Computed values

According to PBEsol+D3, cubic Rb2CaZnF6 (rubidium calcium zinc fluoride) [Fm-3m] has a formation energy of -3.07 eV/atom.
According to BEEF-vdW, hexagonal Ca-Al compound Ca3Al [P-6m2] has a density of states within about 0.2 eV of the Fermi energy of 1.177 states/eV per atom, a ⟨vF⟩ of 2.765 10⁵ m/s, a G_Hill of 5.65 GPa, an aggregate Young's modulus Y (VRH) of 15.47 GPa, a C11 of 24.11 GPa and a C12 of 19.91 GPa.
At the Stillinger-Weber (force field) level, monoclinic CdHgZn4Se2Te4 [C2] shows a polycrystalline shear wave velocity of 1.884 km/s and a Debye temperature from elastic constants of 206.6 K.
According to hybrid DFT (HSE06), CdZn4S4Se [I-4m2] has a computed minimum direct band gap of 2.707 eV and a directional harmonic mean hole mass ⟨1/mh*⟩⁻¹ of 0.406 m_0.
According to PBEsol+DMFT, orthorhombic TaWMo2Si8 (tantalum tungsten molybdenum silicide) [Pmmm] has a largest persistent d-electron local moment in the paramagnet of 0.051 μ_B, a maximum instantaneous local moment of a d shell of 1.675 μ_B and a quasiparticle mass enhancement factor m*/mb of 1.027.
At the hybrid DFT (HSE06) level, Au3Zn [Cmmm] shows a computed band gap Eg of 0.00 eV.
According to DFT (r2SCAN), rhombohedral HgZn3SeTe3 [R3m] (on the lattice of HgZn3STe3) has an average nearest-neighbour interatomic distance of 2.580 Å and a ⟨dNN⟩ (Se site, 4-fold coordination) of 2.525 Å.
According to SevenNet-0 (machine-learned potential), orthorhombic Ca2ThS4 (calcium thorium sulfide) [Cmmm] has a volume of 27.6 Å³ per atom.
At the BEEF-vdW level, Ca3MgCuAg [I4/mmm] shows a density of states within about 0.4 eV of the Fermi energy of 0.757 states/eV per atom and a mixing enthalpy with respect to P4/mmm Ca3MgAg2 and P4/mmm Ca3MgCu2 of 7.025 meV/atom.
At the hybrid DFT (HSE06) level, 8H-zinc sulphide [P63mc] (-2.4% biaxial strain in the (10-10) plane) (remark: without LO-TO splitting) shows a top zone-centre optical mode of 355 cm⁻¹. As measured, unstrained ZnS (F-43m) has a highest zone-centre phonon of 277 cm⁻¹ (Raman scattering at room temperature).
At the PET-MAD-S 1.6 (machine-learned potential) level, tetragonal Y3Au2Ge (yttrium gold germanide) [P4/mmm] shows a lowest ω_opt(Γ) (< 0 if imaginary) of 42.89 cm⁻¹.
According to DFT (r2SCAN), triclinic Na2BeGeSe3S [P1] (-1.5% biaxial strain in the (001) plane) has a volume of 22.8 Å³ per atom.
At the DFT (LDA) level, rhombohedral scandium aluminate [R3c] shows a directional harmonic mean hole mass ⟨1/mh*⟩⁻¹ of 1.138 m_0.
According to DFT (r2SCAN), cubic NbRuP (niobium ruthenium phosphide) [F-43m] (remark: without LO-TO splitting) has a top zone-centre optical mode of 280 cm⁻¹.
At the vdW-DF-cx level, tetragonal YFe2Ga2C (yttrium iron gallium carbide) [P4/mmm] shows a density of states within about 0.2 eV of the Fermi energy of 0.640 states/eV per atom.
At the PET-OMAD-S (machine-learned potential) level, Zr3Pd4As4 [I-42m] shows a formation energy of -0.71 eV/atom.